DFT results

Formula; Symmetry; System; measured; Functional; Cell volume per atom [Å^3/atom]
AgPd; Pm; -; -; RPBE; 17.1
OsSb2; Pnnm; -; volume = 21.24 Å³/atom (298 K, diffraction); PET-MAD-S 1.6 (machine-learned potential); 21.8
Zr3HfN4; C2/m; -1% uniaxial strain along [100]; -; PBE; 12.0
Y3GeN3O2; Fmm2; +0.75% biaxial strain in the (001) plane; -; PBEsol; 12.5